First-principles data

Al2 As1 Ga4 N3 P2 in R3, +1.6% biaxial strain in the (0001) plane / DFT (PBEsol) / DOS near E_F (about ±0.4 eV) 0.085 states/eV per atom / E_strain 5.518 meV per atom / direction-averaged in-plane stress σ_ip (positive for tension) 3.495 GPa
Ge3 Mg2 S6 Zn1 in P2/m, at 6 GPa / r2SCAN meta-GGA / DOS near E_F (about ±0.4 eV) 0.046 states/eV per atom
Au5 Co1 in Cmmm, spins ferromagnetic / N12 / DOS near E_F (about ±0.4 eV) 0.727 states/eV per atom / spin polarization near the Fermi level -60.30 % / largest local spin magnetic moment μ_spin 1.587 Bohr magnetons
C8 Ge7 Nb1 in P3m1 / HSE06 hybrid DFT (remark: doubtful: the average over energy may be far from the value at the Fermi level itself, and can even change the other way) / DOS near E_F (about ±0.4 eV) 0.099 states/eV per atom
Ca2FeO3Cl in P4/nmm, +2% biaxial strain in the (001) plane / r2SCAN meta-GGA / DOS near E_F (about ±0.4 eV) 0.102 states/eV per atom / spin polarization near the Fermi level -44.20 % / largest local spin magnetic moment μ_spin 4.008 Bohr magnetons / E_strain 6.701 meV per atom / direction-averaged in-plane stress σ_ip (positive for tension) 3.730 GPa; vs measured: Ca2FeO3Cl (P4/nmm): ordered moment 3.89 μB (for Fe, at 4 K, by neutron diffraction, on a powder)
Ba1 Pt1 Sn1 in P213 / LAK (remark: doubtful: the average over energy may be far from the value at the Fermi level itself, and can even change the other way) / DOS near E_F (about ±0.4 eV) 0.288 states/eV per atom
VPdPt in Fmm2 / HSE06 hybrid DFT / DOS near E_F (about ±0.4 eV) 0.549 states/eV per atom
TiMo3Se6Te2 in Imm2 / r²SCAN+D3(BJ) / DOS near E_F (about ±0.4 eV) 0.449 states/eV per atom
triuranium octaoxide in Cmmm, started as C222 / rVV10+U (remark: doubtful) / DOS near E_F (about ±0.4 eV) 0.364 states/eV per atom / spin polarization near the Fermi level 58.05 %
Cu12 Sn1 Zn3 in P4/mmm / MVS / DOS near E_F (about ±0.4 eV) 0.268 states/eV per atom
S3 Se1 V1 W1 in P3m1 / MS-PBEl / DOS near E_F (about ±0.4 eV) 0.188 states/eV per atom / spin polarization near the Fermi level -41.95 % / largest local spin magnetic moment μ_spin 0.998 Bohr magnetons
Hg2 S1 Sn1 Te2 in C2/m, on the lattice of SnPb2STe2 / r2SCAN meta-GGA / DOS near E_F (about ±0.4 eV) 0.322 states/eV per atom